First-principles data

Q: What does DFT-HSE06 give for barium tantalum oxide (BaTa₂O₆) in P4/mmm, #123 (using the SrTa₂O₆ cell parameters)?
A: The frequency of the lowest Γ-point optical mode (negative values denote imaginary frequencies) is 68.64 cm^-1.

Task: estimate the DFT-HSE06 result for CdSc2O4 in P-42m (on the lattice of CdGa2O4).
Answer: ⟨d_NN⟩ 1.955 Å and average of the 4 shortest interatomic distances from the Sc site 1.926 Å

Q: What does SCAN0 give for sodium scandium bismuth oxide (NaScBi₂O₆) in R3, #146 ((0001) biaxial strain, ε = -3%)?
A: The calculated band gap is 2.9 eV.

Q: What does MACE-MPA-0 (machine-learned potential) give for strontium nickel ruthenium germanide (SrNiRuGe₂) in I4̄m2, #119 ((001) biaxial strain, ε = +3%)?
A: The E_strained − E_unstrained is 10.73 meV atom⁻¹ and the average in-plane stress (σ_xx + σ_yy)/2 (tensile > 0) is 3.014 GPa.

Task: estimate the PET-MAD-S 1.6 (machine-learned potential) result for B4AlP3As2 in R3m (remark: without LO-TO splitting).
Answer: maximum zone-center phonon frequency (no LO-TO splitting) 746 cm^-1

Task: estimate the DFT-HSE06 result for barium platinum gold arsenide (Ba₃Pt₂AuAs₃) in R32, #155 (remark: doubtful).
Answer: formation energy referenced to the P6̄m2 phases of BaAuAs and BaPtAs -9.463 meV atom⁻¹

Task: estimate the DFT-PBEsol result for lithium indium telluride (LiInTe₂) in P3̄m1, #164 (remark: without LO-TO splitting).
Answer: maximum zone-center phonon frequency (no LO-TO splitting) 249 cm^-1

Q: What does DFT-r2SCAN give for cesium mercury lead selenide (Cs₂HgPbSe₄) in I4̄, #82?
A: The electron effective mass is 0.37 m₀.

Task: estimate the DFT-HSE06 result for RbInS2 in I4/mcm (remark: doubtful: it includes the strain energy of another functional's geometry).
Answer: formation enthalpy -1.0 eV atom⁻¹

Q: What does DFT-PBEsol give for Sc4InSnC2 in P-6m2?
A: The formation enthalpy is -0.7 eV atom⁻¹.

Experiment gives unstrained Cu2CdSiS4 (Pmn21) an optical gap of 2.52 eV (at an unstated temperature, by diffuse reflectance spectroscopy).
Q: What does M05-2X give for Cu2CdSiS4 in Pmn21 (+1.5% uniaxial strain along [010])?
A: The calculated band gap is 5.1 eV.

Q: What does DFT-PBEsol give for molybdenum vanadium copper germanide (MoVCu₂Ge₄) in P4mm, #99?
A: The DOS within ~0.2 eV of E_F is 0.457 states/eV per atom, the G_VRH is 72.54 GPa, the Hill-averaged Young's modulus is 188.7 GPa, the C11 is 233.5 GPa, the C12 is 142.3 GPa and the C13 is 116.0 GPa.

Task: estimate the PET-OMAD-S (machine-learned potential) result for lanthanum platinum gallium nitride (LaPtGaN) in P4/nmm, #129.
Answer: G_VRH 28.92 GPa, Hill-averaged Young's modulus 81.06 GPa, C11 145.0 GPa, C12 135.0 GPa, C13 111.2 GPa and C33 249.4 GPa

Task: estimate the DFT-PBEsol result for AgAuICl in Cm.
Answer: hole effective mass (harmonic mean over directions) 1.353 m₀, G_VRH 3.48 GPa, Hill-averaged Young's modulus 9.45 GPa, Voigt-Reuss-Hill Poisson ratio ν_VRH 0.357 and longitudinal sound speed in the polycrystalline material 1.629 km s⁻¹

Task: estimate the DFT-r2SCAN result for sodium lanthanum vanadium oxide (NaLaVO₄) in P4/nmm, #129 (-0.75% uniaxial strain parallel to [001]) (remark: not the ground state; without LO-TO splitting).
Answer: maximum zone-center phonon frequency (no LO-TO splitting) 963 cm^-1

Measurements on unstrained FeGe (B20, P213) find a saturation moment per atom of 0.5 μB (bulk, field-saturated helimagnet).
Q: What does DFT (LDA) give for hexagonal FeGe in P6/mmm, #191 ((101̄0) biaxial strain, ε = -1.5%)?
A: The net magnetization is 0.7 μB/atom.

Task: estimate the PET-MAD-S 1.6 (machine-learned potential) result for L12 TiAl3 in Pm-3m (+0.5% biaxial strain in the (001) plane).
Answer: E_strained − E_unstrained 0.350 meV atom⁻¹ and average in-plane stress (σ_xx + σ_yy)/2 (tensile > 0) 0.806 GPa

Q: What does GW (G0W0 from HSE06) give for CdSe₂Te₂Zn₃ in P3m1, #156?
A: The calculated band gap is 1.2 eV.

Task: estimate the HISS result for InPb in P4/mmm.
Answer: atomic volume 29 A^3/atom

Q: What does DFT-PBEsol give for Mg₂SeTe in I4̄2d, #122 (3 GPa)?
A: The atomic volume is 28 A^3/atom.

Task: estimate the DFT-r2SCAN result for V₄Fe₅CoAl₂ intermetallic in I4/mmm, #139 (remark: doubtful).
Answer: formation enthalpy -0.2 eV atom⁻¹

Task: estimate the DFT-PBEsol result for MgTlP in P4/nmm (remark: doubtful: the cell is unstable against strain in DFT).
Answer: C11 77.34 GPa, C12 31.65 GPa, C13 31.21 GPa, C33 59.01 GPa and C44 -5.08 GPa

Q: What does DFT (LDA) give for K3SH in Pm-3m?
A: The atomic volume is 23 A^3/atom.

Task: estimate the OFR2 result for C₄SiTa₂W in P3m1, #156 ((0001) biaxial strain, ε = -1.6%).
Answer: atomic volume 13 A^3/atom

Task: estimate the DFT-r2SCAN result for Cu₃Sc₃Se₈Si in P4̄, #81 (remark: without LO-TO splitting).
Answer: maximum zone-center phonon frequency (no LO-TO splitting) 407 cm^-1

Task: estimate the DFT-PBEsol result for barium aluminum selenide (BaAl₂Se₄) in I422, #97 (remark: without LO-TO splitting).
Answer: maximum zone-center phonon frequency (no LO-TO splitting) 417 cm^-1

Task: estimate the rev-vdW-DF2 result for Cu₄Pt intermetallic in C2/m, #12 (remark: doubtful: it includes the strain energy of another functional's geometry).
Answer: formation enthalpy -0.1 eV atom⁻¹

Task: estimate the DFT-PBEsol result for strontium cadmium oxide (Sr₂CdO₃) in Immm, #71.
Answer: G_VRH 44.79 GPa, Hill-averaged Young's modulus 117.6 GPa, Voigt-Reuss-Hill Poisson ratio ν_VRH 0.312, longitudinal sound speed in the polycrystalline material 5.212 km s⁻¹ and transverse acoustic velocity v_T in polycrystalline form 2.724 km s⁻¹

Task: estimate the PET-OMAD-S (machine-learned potential) result for tantalum rhenium molybdenum phosphide (TaRe₂MoP₄) in P3m1, #156.
Answer: C44 158.9 GPa, Voigt-Reuss-Hill Poisson ratio ν_VRH 0.331, longitudinal sound speed in the polycrystalline material 5.612 km s⁻¹, transverse acoustic velocity v_T in polycrystalline form 2.818 km s⁻¹ and θ_D^el 387.4 K

Task: estimate the DFT-HSE06 result for strontium palladium arsenide (SrPd₂As₂) in I4/mmm, #139 (using the SrCo₂As₂ cell parameters) (remark: doubtful: it relaxed to a cell whose proportions differ from the given one's by over 8%; without LO-TO splitting).
Answer: maximum zone-center phonon frequency (no LO-TO splitting) 279 cm^-1

Experiment gives unstrained AgAlS2 (chalcopyrite, I-42d) a refractive index of 2.3.
Q: What does DFT-PBEsol give for chalcopyrite AgAlS₂ in I4̄2d, #122 (+2% uniaxial strain parallel to [001])?
A: The frequency of the lowest Γ-point optical mode (negative values denote imaginary frequencies) is 36.86 cm^-1, the ε_∞ (isotropic average) is 6.149, the long-wavelength index of refraction (isotropic average) is 2.480 and the n_e − n_o is -0.046.

Q: What does vdW-DF3-opt2 give for iridium antimonide (IrSb) in P6₃/mmc, #194?
A: The frequency of the lowest Γ-point optical mode (negative values denote imaginary frequencies) is 51.22 cm^-1.